At the r2SCAN+rVV10 level, InZnNS in No. 156 shows a formation energy of -0.5 eV atom⁻¹. At the DFT (r2SCAN) level, Zn2Mg3Sr in No. 191 shows a formation energy of -0.2 eV atom⁻¹. At the DFT (PBEsol) level, Au3Pd2 in No. 12 shows a K_0 of 188 GPa. According to DFT-LDA, NaLiBaGa2O2N2 in P2/m has a net magnetization of 0.0 μ_B/atom. At the r2SCANh level, Sn3CdGeTe3Se2 in No. 156 shows a calculated smallest direct band-gap energy E_g,dir of 0.49 eV, a bandgap calculated with spin–orbit coupling (SOC) of 0.33 eV, a theoretical density of 5.91 g cm⁻³ and a formation energy with respect to competing phases of 54 meV per atom. According to G0W0 from r2SCAN, w-boron nitride in No. 186 has a calculated spin-orbit-corrected G0W0 minimum direct gap of 10.82 eV and a calculated energy of the minimum direct gap above E_g in G₀W₀ with SO coupling of 3.44 eV. According to hybrid DFT (HSE06), TiAcO3 in No. 62 has a calculated bandgap energy of 0.9 eV. According to a learned potential, harmonic, on a structure that the potential relaxed and DFT didn't, Al2Zr5SiN in No. 12 has a MLIP-predicted lowest ω_opt(Γ) (< 0 if imaginary) of 48 cm^-1, a highest zone-centre mode wavenumber from an ML force field neglecting LO/TO splitting of 573 cm^-1, a lowest cell-doubling zone-boundary phonon frequency (MLIP, imaginary modes shown as negative) of 48 cm^-1, a frequency of the most unstable phonon mode with a machine-learned interatomic potential (negative, or 0 if all modes are stable) of 0 cm^-1, a highest phonon wavenumber calculated with a machine-learning force field of 574 cm^-1 and a ⟨ω_ph⟩ (ML potential) of 235 cm^-1. According to perturbation theory (r2SCAN), Ag2GaAlTe4 in I-4 (temperature: 600, bands: hse06, carriers: electrons, doping: 19) has an ε_inf specified in the AMSET settings of 8.7. At the DFT (r2SCAN) level, AlNbO4 in I41md (temperature: 300) shows a maximum directional lattice thermal conductivity at 300 K from the Boltzmann transport equation with r2SCAN of 7.01 W/m·K, an average LTC at 300 K excluding isotope scattering, from r2SCAN Boltzmann transport calculations of 6.51 W/m·K, a fractional four-phonon contribution to the inverse lifetime of heat-carrying phonons at 300 K from Boltzmann transport theory at the r2SCAN level of 11.6 %, a MFP below which phonons contribute 50% of κ_lat at 300 K (r²SCAN, BTE) of 10.8 nm, a lattice contribution to the thermal conductivity along a at 300 K (Boltzmann transport, r2SCAN functional) of 7.01 W/m·K and a b-axis κ_l at T = 300 K obtained by solving the BTE with the r²SCAN functional of 7.01 W/m·K. Measurements on AlNbO4 (C2/m) find a thermal conductivity of 2 W/(m K) (polycrystal, 90.6% dense, 298 K, laser flash with DSC heat capacity). According to HSE06 with spin-orbit coupling, PbYBiZrO6 in P4bm has a HSE06+SOC band gap of 2.50 eV, a VB-edge spin splitting Δ_v from HSE06 of 16 meV, a CB-edge spin splitting Δ_c from HSE06 of 222 meV, a coefficient of the k-linear term in the conduction-band-edge spin splitting calculated with HSE06 of 1.33 eV Å, a Rashba-like share of the spin pattern at the bottom of the conduction band (HSE06 hybrid functional) of 100 % and a fraction of the CBM spin texture along a single axis (HSE06) of 50 %. According to AMSET without the carriers' screening of phonons (r2SCAN's bands fitted to HSE06's, with spin-orbit coupling), NbSr2Li3P4 in No. 164 (temperature: 900, bands: hse06, carriers: holes, doping: 19) has a p-type carrier mobility at 900 K computed with AMSET of 7 cm²/Vs, a μ_h (AMSET, 900 K, second-best axis) of 7 cm²/Vs, a Fröhlich scattering fraction for holes in the impurity-free crystal at 900 K of 97 %, a polar optical phonon scattering rate of holes in the pure crystal at 900 K of 322.3 per ps, a hole mobility at p = 10¹⁹ cm⁻³ and 900 K (AMSET) of 7 cm²/Vs and an electrical conductivity σ computed with AMSET for 10¹⁹ cm⁻³ hole doping at 900 K of 11 S/cm.